Calculated properties

r2SCAN meta-GGA predicts that V6Bi3Sb (space group R3m) has a density of 9.370 g/cm³, a mean distance to the nearest neighbour of 2.684 Å, a lattice constant a of 5.632 Å, a lattice constant c of 20.41 Å, a mean distance from Sb to its 6 nearest neighbours of 2.808 Å and a mean distance from Bi to its 6 nearest neighbours of 2.827 Å.

DFT (PBEsol) gives Li4Br3Cl (space group Pm-3m) a density of 3.315 g/cm³, a mean distance to the nearest neighbour of 2.667 Å, a lattice constant a of 5.334 Å, a mean distance from Cl to its 6 nearest neighbours of 2.667 Å and a mean distance from Br to its 6 nearest neighbours of 2.667 Å.

DFT (PBEsol) predicts that Si4GeC3 (space group No. 215) has a density of 3.640 g/cm³, a mean distance to the nearest neighbour of 1.991 Å, a lattice constant a of 4.654 Å, a mean distance from C to its 4 nearest neighbours of 1.961 Å and a mean distance from Ge to its 4 nearest neighbours of 2.203 Å.

DFT (PBEsol) predicts that ordered Al1.25In0.75O3 (space group No. 1) has a density of 5.837 g/cm³, a mean distance to the nearest neighbour of 1.921 Å, a lattice constant a of 5.018 Å, a lattice constant b of 5.174 Å, a lattice constant c of 7.359 Å and a mean distance from In to its 6 nearest neighbours of 2.217 Å.

DFT (PBE) gives Zn4S3O (space group No. 215) a density of 4.322 g/cm³, a mean distance to the nearest neighbour of 2.173 Å, a lattice constant a of 5.236 Å, a mean distance from O to its 4 nearest neighbours of 2.074 Å and a mean distance from S to its 4 nearest neighbours of 2.339 Å.

DFT (PBEsol) predicts that BaCaSn2O6 (space group No. 121) has a density of 6.385 g/cm³, a lattice constant a of 5.673 Å and a mean distance from Sn to its 6 nearest neighbours of 2.064 Å.

r2SCAN meta-GGA predicts that CsCdI2Br (space group No. 123) has a density of 4.827 g/cm³, a mean distance to the nearest neighbour of 3.127 Å, a mean distance from Br to its 2 nearest neighbours of 2.782 Å and a mean distance from I to its 2 nearest neighbours of 2.991 Å.

DFT (PBE) predicts that In4Sb2AsP (space group No. 111) has a density of 5.279 g/cm³, a mean distance to the nearest neighbour of 2.690 Å, a lattice constant a of 6.327 Å, a lattice constant c of 6.354 Å, a mean distance from As to its 4 nearest neighbours of 2.705 Å and a mean distance from Sb to its 4 nearest neighbours of 2.822 Å.

DFT (PBEsol) gives Cu6TeS2Se3 (space group No. 156) a density of 5.953 g/cm³, a mean distance to the nearest neighbour of 2.336 Å, a lattice constant a of 3.884 Å, a lattice constant c of 17.29 Å, a mean distance from S to its 4 nearest neighbours of 2.323 Å and a mean distance from Te to its 4 nearest neighbours of 2.452 Å.

DFT (PBE) predicts that wurtzite Si0.5Ge0.5 has a density of 3.788 g/cm³, a mean distance to the nearest neighbour of 2.425 Å, a lattice constant a of 3.953 Å, a lattice constant c of 6.526 Å, a mean distance from Si to its 4 nearest neighbours of 2.429 Å and a mean distance from Ge to its 4 nearest neighbours of 2.429 Å.

r2SCAN+D3(BJ) predicts that Mo2WVS8 (space group No. 25) has a density of 5.361 g/cm³, a mean distance to the nearest neighbour of 2.376 Å, a lattice constant a of 3.170 Å, a lattice constant b of 12.14 Å, a lattice constant c of 5.500 Å and a mean distance from W to its 6 nearest neighbours of 2.401 Å.

DFT (PBEsol) gives InGa2AlP4 (space group No. 38) a density of 3.921 g/cm³, a mean distance to the nearest neighbour of 2.379 Å, a lattice constant a of 3.924 Å, a lattice constant b of 7.848 Å, a lattice constant c of 11.14 Å and a mean distance from In to its 4 nearest neighbours of 2.493 Å.

In experiments on Li4SiO4 (orthorhombic), the density is 2.392 g/cm³ (298 K). DFT (PBEsol) predicts that Li4SiO4 (space group No. 63) has a density of 2.464 g/cm³, a mean distance to the nearest neighbour of 1.775 Å, a lattice constant a of 7.550 Å, a lattice constant b of 7.284 Å, a lattice constant c of 5.873 Å and a mean distance from Si to its 4 nearest neighbours of 1.653 Å.

rev-vdW-DF2 predicts that SnGeSb4Te5S3 (space group No. 8) has a density of 5.703 g/cm³, a mean distance to the nearest neighbour of 2.799 Å, a lattice constant a of 27.75 Å, a lattice constant b of 4.175 Å, a lattice constant c of 7.112 Å and a β of the conventional cell of 93.31 °.

DFT (PBEsol) gives Fe3Co2Pt (space group No. 65) a density of 11.38 g/cm³, a mean distance to the nearest neighbour of 2.491 Å and a mean distance from Pt to its 12 nearest neighbours of 2.571 Å.

DFT (PBE) predicts that Mg5CdTe5Se (space group No. 157) has a density of 3.935 g/cm³, a mean distance to the nearest neighbour of 2.733 Å, a lattice constant a of 7.896 Å, a lattice constant c of 7.432 Å, a mean distance from Cd to its 4 nearest neighbours of 2.817 Å and a mean distance from Mg to its 4 nearest neighbours of 2.787 Å.

DFT (PBEsol) gives GeHfSn2Si2N8 (space group No. 6) a density of 5.664 g/cm³, a mean distance to the nearest neighbour of 1.839 Å, a lattice constant a of 8.269 Å, a lattice constant b of 3.173 Å, a lattice constant c of 8.294 Å and a β of the conventional cell of 117.8 °.

DFT (PBEsol) gives In3GaP2Sb2 (space group No. 42) a density of 5.288 g/cm³, a mean distance to the nearest neighbour of 2.534 Å, a lattice constant a of 8.561 Å, a lattice constant b of 8.645 Å, a lattice constant c of 12.21 Å and a mean distance from Ga to its 4 nearest neighbours of 2.516 Å.

DFT (PBEsol) gives AlIn3Ga2As6 (space group No. 1) a density of 5.235 g/cm³, a mean distance to the nearest neighbour of 2.501 Å, a lattice constant a of 7.198 Å, a lattice constant b of 7.200 Å, a lattice constant c of 7.202 Å and a mean distance from In to its 4 nearest neighbours of 2.618 Å.

DFT (PBEsol) gives Sb2RuFeO6 (space group No. 146) a density of 6.824 g/cm³, a mean distance to the nearest neighbour of 2.025 Å, a lattice constant a of 5.562 Å, a lattice constant c of 13.53 Å and a mean distance from Sb to its 6 nearest neighbours of 2.299 Å.

DFT (PBEsol) predicts that CdGeS2 (space group No. 6) has a density of 5.247 g/cm³, a mean distance to the nearest neighbour of 2.506 Å, a mean distance from Ge to its 6 nearest neighbours of 2.707 Å and a mean distance from Cd to its 6 nearest neighbours of 2.716 Å.

DFT (PBE) predicts that ScZrTiTaO8 (space group No. 82) has a density of 6.284 g/cm³, a mean distance to the nearest neighbour of 1.985 Å, a lattice constant a of 5.023 Å, a lattice constant c of 10.33 Å, a mean distance from Ti to its 4 nearest neighbours of 1.860 Å and a mean distance from Zr to its 4 nearest neighbours of 2.073 Å.

When Ga2O3 (C2/m) is measured, the density is 5.88 g/cm³ (beta) and a = 12.219, b = 3.04, c = 5.805 Å (monoclinic beta, ceramic, powder XRD, on the paper's own axes). DFT (PBE) predicts that β-Ga2O3 (space group C2/m) has a density of 5.657 g/cm³, a mean distance to the nearest neighbour of 1.890 Å, a lattice constant a of 12.47 Å, a lattice constant b of 3.088 Å, a lattice constant c of 5.883 Å and a β of the conventional cell of 103.7 °.

r2SCAN meta-GGA gives BiSi3 (space group No. 229) a density of 5.848 g/cm³, a mean distance to the nearest neighbour of 2.751 Å, a mean distance from Si to its 6 nearest neighbours of 2.751 Å and a mean distance from Bi to its 6 nearest neighbours of 2.751 Å.

DFT (PBE) predicts that Hg3Zn3Te2SSe3 (space group No. 157) has a density of 6.477 g/cm³, a mean distance to the nearest neighbour of 2.557 Å, a lattice constant a of 7.417 Å, a lattice constant c of 7.114 Å, a mean distance from S to its 4 nearest neighbours of 2.527 Å and a mean distance from Te to its 4 nearest neighbours of 2.771 Å.

DFT (PBE) gives YGaInN3 (space group No. 9) a density of 5.796 g/cm³, a mean distance to the nearest neighbour of 2.059 Å, a lattice constant a of 10.72 Å, a lattice constant b of 6.153 Å, a lattice constant c of 5.482 Å and a β of the conventional cell of 90.00 °.

DFT (PBEsol) predicts that ordered Cs0.75Rb0.25H (space group No. 221) has a density of 3.408 g/cm³, a mean distance to the nearest neighbour of 3.098 Å, a lattice constant a of 6.196 Å, a mean distance from Rb to its 6 nearest neighbours of 3.098 Å and a mean distance from Cs to its 6 nearest neighbours of 3.098 Å.

DFT (PBE) predicts that GaAl3B2As4P2 (space group No. 8) has a density of 3.868 g/cm³, a mean distance to the nearest neighbour of 2.215 Å, a lattice constant a of 14.18 Å, a lattice constant b of 3.725 Å, a lattice constant c of 8.984 Å and a β of the conventional cell of 105.0 °.

DFT (PBEsol) predicts that Mg3Si2GeN3P3 (space group P31m) has a density of 2.904 g/cm³, a mean distance to the nearest neighbour of 1.954 Å, a lattice constant a of 6.080 Å, a lattice constant c of 6.014 Å, a mean distance from Ge to its nearest neighbour of 1.815 Å and a mean distance from Si to its nearest neighbour of 1.684 Å.

In the lab, Sb2S3 (Pnma) shows a density of 4.56 g/cm³ (stibnite) and a = 11.305, b = 3.836, c = 11.223 Å (225 K, diffraction, on the paper's own axes). PBE+D3(BJ) predicts that Sb2S3 (space group Pnma) has a density of 4.819 g/cm³, a mean distance to the nearest neighbour of 2.544 Å, a lattice constant a of 11.16 Å, a lattice constant b of 3.841 Å, a lattice constant c of 10.92 Å and a mean distance from S to its nearest neighbour of 2.549 Å.

DFT (PBEsol) predicts that Ga2YInAl2N6 (space group No. 8) has a density of 6.394 g/cm³, a mean distance to the nearest neighbour of 2.104 Å, a lattice constant a of 16.05 Å, a lattice constant b of 3.098 Å, a lattice constant c of 5.320 Å and a β of the conventional cell of 109.2 °.

DFT (PBEsol) gives BaSr3BiSb (space group Imm2) a density of 5.305 g/cm³, a mean distance to the nearest neighbour of 3.381 Å, a lattice constant a of 4.991 Å, a lattice constant b of 5.079 Å, a lattice constant c of 18.05 Å and a mean distance from Ba to its 5 nearest neighbours of 3.541 Å.